We ran PBE on SbCuS₂ (P3m1) and found that its me* is 0.20 m0.

When zinc-blende ZnS (F-43m) (+3% uniaxial strain along [001]) is calculated with LDA, the me* is 0.17 m0. Experimentally, unstrained ZnS (cubic, F-43m) has an electron mass of 0.34 m_e.

We ran PBE on TaTiC₂ (P4/mmm) and found that its enthalpy of formation is -0.88 eV/atom.

When antifluorite sodium oxide is calculated with PBEsol, the polycrystalline Poisson's ratio ν (Hill average) is 0.229, the isotropic aggregate VP is 6.125 km/s, the aggregate shear-wave velocity VS is 3.630 km/s and the elastic Debye temperature θD is 495.7 K.

We ran MACE-MPA-0 (machine-learned potential) on PdTiSi (P4/nmm) and found that its minimum optical phonon frequency ω_min at the Γ point (imaginary modes negative) is 113.5 cm⁻¹.

When hcp magnesium is calculated with r2SCAN (remark: without LO-TO splitting), the maximum zone-center phonon frequency (no LO-TO splitting) is 264 cm⁻¹. When Mg (P63/mmc) is measured, the highest zone-centre phonon is 7.23 THz (hcp, 290 K, Γ3+ mode, from force-constant fit to measured phonon data).

We ran SCAN on GeSi₃ (P3m1) and found that its me* is 0.28 m0.

We ran PET-OMat-S (machine-learned potential) on Ca3GeP (Pm-3m) and found that its B0 is 36 GPa.

We ran PET-OMAD-S (machine-learned potential) on cristobalite-type BAsO4 (I-4) and found that its modulus of rigidity (Hill average) is 43.98 GPa, its E_VRH is 103.9 GPa, its C11 is 118.1 GPa, its C12 is -6.92 GPa, its C13 is 42.26 GPa and its C33 is 106.1 GPa.

When Ta₂ScYO₈ (P2) is calculated with PET-OMAD-S (machine-learned potential), the aggregate shear-wave velocity VS is 2.532 km/s and the elastic Debye temperature θD is 369.2 K.

We ran PBE on ilmenite-type MgSnO3 (R-3) and found that its atomic volume is 11.7 Å³/atom.

When AlB2-type hafnium diboride (P6/mmm) is calculated with PET-MAD-S 1.6 (machine-learned potential), the atomic volume is 9.8 Å³/atom. As measured, it has a volume of 9.90 Å³/atom (diffraction).

We ran PET-OMAD-S (machine-learned potential) on magnesium silver antimonide (F4̄3m) (P = 1.5 GPa) and found that its B0 is 69 GPa.

When cubic lead(II) fluoride is calculated with GW (G₀W₀@PBEsol), the calculated band-gap energy is 6.28 eV. When it is measured, the band gap is 5.84 eV (298 K, reflectance).

When PbSi₃O₈ (Immm) is calculated with r2SCAN, the atomic volume is 9.3 Å³/atom.

We ran PBE on GaAl2P2As (I-4m2) and found that its atomic volume is 21.9 Å³/atom.